Calculated properties

Y3PtCd2 (P-3m1, no. 164) / HSEsol / electronic density of states near the Fermi level (within about 0.2 eV): 0.460 states/eV per atom
FeB (Pnma, no. 62) / PBEsol / electronic density of states near the Fermi level (within about 0.2 eV): 0.802 states/eV per atom / spin polarization ratio near the Fermi energy: -76.74 % / largest atomic spin magnetic moment: 1.164 μ_B / MAE per atom (> 0 for easy axis): 0.009 meV per atom / K_MCA (> 0 for an easy axis): 0.181 MJ/m³ / orbital moment m_orb of the most strongly magnetic element: 0.025 μ_B; vs measured: ordered moment 1.1 μB (for Fe, 4 K, magnetisation), magnetic anisotropy constant 0.4 MJ/m³ (an effective constant for the orthorhombic crystal, at room temperature)
TaPtSSe3 (P3m1, no. 156) / HSE06+D3(BJ) / electronic density of states near the Fermi level (within about 0.2 eV): 0.297 states/eV per atom
Pb3SnO (Pm-3m, no. 221) / HSE06 / electronic density of states near the Fermi level (within about 0.2 eV): 0.144 states/eV per atom
Sn3Mg2SeTe4 (R3m, no. 160) / PBEsol / electronic density of states near the Fermi level (within about 0.2 eV): 0.022 states/eV per atom
TaW4Mo5 (P4/mmm) / LAK (remark: doubtful: the k-mesh, or the interpolation on it, may be too coarse) / electronic density of states near the Fermi level (within about 0.2 eV): 0.520 states/eV per atom
Ru4Pd4Ni (I4/mmm, no. 139), +3% uniaxial strain along [001], other dimensions held / PBEsol / electronic density of states near the Fermi level (within about 0.2 eV): 1.499 states/eV per atom / strain-induced change in total energy: 14.16 meV per atom / uniaxial stress (tension positive): 10.90 GPa
TaAl (Pm-3m, no. 221) / r2SCAN / electronic density of states near the Fermi level (within about 0.2 eV): 0.888 states/eV per atom